DFT results

## platinum diantimonide (PtSb2) in Fm-3m, cubic
MACE-MPA-0 (machine-learned potential) results
volume: 25 Å³/atom
experimental value: PtSb2 (Pa-3): volume = 22.28 Å³/atom (diffraction)

## Zn3Cu in Pmmm
PET-OMAD-S (machine-learned potential) results
volume: 13 Å³/atom